Calculated properties

Formula & Symmetry & Case & measured & Theory & Remark & Result \\
\hline
SnWO5 & Pm & at 8 GPa & - & PBE & - & mean atomic volume 13.0 Å³/atom \\
BaSrZr2O6 & I-42m & - & - & PBEsol & - & E_form -3.41 eV atom⁻¹ \\
Si3C & P3m1 & at 1.5 GPa & - & GFN1-xTB (tight binding) & - & D(E) averaged from about 0.4 eV below to about 0.4 eV above E_F 0.119 states/eV per atom \\
ZrMoN2 & P-6m2 & - & - & MS2 & doubtful: it includes the strain energy of another functional's geometry & E_form -0.93 eV atom⁻¹ \\
InGa2Al2N5 & Cm & - & - & PBE & doubtful & harmonic average of the effective mass of holes over crystal directions 1.081 m_0 \\
InAl4P5 & R3m & -2% uniaxial strain along [0001] & - & PBE & - & mean atomic volume 21.6 Å³/atom \\
CsK & Pm-3m & -2% biaxial strain in the (001) plane & - & r2SCAN & without LO-TO splitting & ω_max(Γ) 56 cm⁻¹ \\
Li2AgSn & Fm-3m & - & - & PBEsol & - & E_form -0.31 eV atom⁻¹ \\
WTaGe2Si2 & P4/mmm & - & - & MACE-MPA-0 (machine-learned potential) & - & mean atomic volume 14.8 Å³/atom \\
Li2FeTe2 & P-4m2 & +1% biaxial strain in the (001) plane, other dimensions held & - & PBE & not the ground state & spin polarization near the Fermi level -98.65 %; maximum site-projected spin moment 3.341 μB; strain energy E_s 1.126 meV/atom; mean biaxial stress (tension positive) 0.589 GPa \\
V2WCrN2 & P4mm & on the lattice of Nb2WCrN2 & - & r2SCAN & doubtful & D(E) averaged from about 0.2 eV below to about 0.2 eV above E_F 0.616 states/eV per atom \\
wurtzite InN & P63mc & +2.4% uniaxial strain along [0001] & unstrained InN (P63mc): band gap 0.7 eV (photoluminescence) & HSEsol & - & theoretical direct band gap 0.555 eV \\
ScTlS2 & P63/mmc & - & band gap 1.51 eV (optical) & HSE06 & - & theoretical electronic band gap 1.45 eV \\
Ge2Si & I-4m2 & +1% biaxial strain in the (110) plane & - & PBEsol & without LO-TO splitting & ω_max(Γ) 396 cm⁻¹ \\
alpha-Ge3N4 & - & - & - & r2SCAN & - & average high-frequency dielectric constant 4.934 \\
ScGa2AlO6 & R3 & +1.2% uniaxial strain along [0001] & - & PBEsol & - & mean atomic volume 9.9 Å³/atom \\
WIrO6 & P4/mmm & +0.5% biaxial strain in the (100) plane & - & LDA & - & theoretical electronic band gap 0.00 eV \\
hcp Ti & - & - & volume 17.64 Å³/atom (diffraction) & PBEsol & - & mean atomic volume 16.8 Å³/atom \\
Na2La2Sn3O10 & I4/mmm & - & - & r2SCAN & - & crystal density 5.853 g/cm3; average distance from each atom to its closest neighbor 2.086 Å; a-axis length 3.979 Å; length of lattice vector c 30.10 Å; avg. 1NN shell distance (Sn site) 2.022 Å \\
RuFeSe4 & P2/m & - & - & r2SCAN & without LO-TO splitting & ω_max(Γ) 299 cm⁻¹ \\
L12 PtNi3 & Pm-3m & - & saturation moment per atom 0.38 μB (Cu3Au type (L1_2), ordered, annealed, ordered; extrapolated to 0 K) & PBEsol & - & net magnetization 0.58 Bohr magnetons per atom \\
CoAg2Al2 & R-3m & spins alternating (11-20) planes & - & PBE & - & crystal density 7.162 g/cm3; average distance from each atom to its closest neighbor 2.603 Å \\
Hf2Zr3CN4 & R-3m & +1% biaxial strain in the (0001) plane, other dimensions held & - & r2SCAN & - & D(E) averaged from about 0.2 eV below to about 0.2 eV above E_F 0.316 states/eV per atom; strain energy E_s 4.358 meV/atom; mean biaxial stress (tension positive) 5.999 GPa \\
In2GaN3 & Cmc21 & - & - & PET-OMat-S+D3(BJ) (machine-learned potential) & - & E_form -0.23 eV atom⁻¹ \\
CdZn4S5 & I-4m2 & - & - & PBE & - & lowest zone-centre optic mode frequency (negative when imaginary) 47.18 cm⁻¹ \\
CaSn2ZnO4 & P4mm & at 2 GPa & - & MS2 & - & theoretical direct band gap 1.767 eV \\
ScIn2GaO6 & R3 & - & - & MACE-MPA-0 (machine-learned potential) & - & C44 65.09 GPa; VRH Poisson's ratio 0.316; polycrystalline longitudinal elastic wave velocity v_l 6.452 km/s; transverse acoustic velocity v_T in polycrystalline form 3.349 km/s; Debye temperature from elastic constants 486.3 K \\
W3MoO12 & I4mm & -1.2% biaxial strain in the (001) plane & - & PBEsol & doubtful & harmonic average of the effective mass of holes over crystal directions 1.596 m_0 \\
HfSi & Fm-3m & - & HfSi (Pnma): formation enthalpy -142 kJ/mol (298 K) & PBE & doubtful: it includes the strain energy of another functional's geometry & E_form -0.58 eV atom⁻¹ \\
Ga2NAs & P3m1 & -1.2% biaxial strain in the (0001) plane & - & HSE06 & - & theoretical electronic band gap 0.00 eV \\
Pb2HfZrO6 & R3m & +0.5% uniaxial strain along [11-20] & - & MACE-MPA-0 (machine-learned potential) & - & mean atomic volume 15.0 Å³/atom \\
GeSnC & P3m1 & - & - & r2SCAN & - & crystal density 5.365 g/cm3; average distance from each atom to its closest neighbor 2.214 Å; a-axis length 3.937 Å; length of lattice vector c 9.375 Å; avg. 1NN shell distance (Sn site) 2.493 Å \\